We ran LDA on defect chalcopyrite CdGa2Se4 (+3% equibiaxial strain in (001)) and found that its conduction-band effective mass is 0.12 m₀. Experimentally, unstrained CdGa2Se4 (I-4) has an electron mass of 0.14 m_e (single crystal, 13 K, analysis of measured exciton spectra).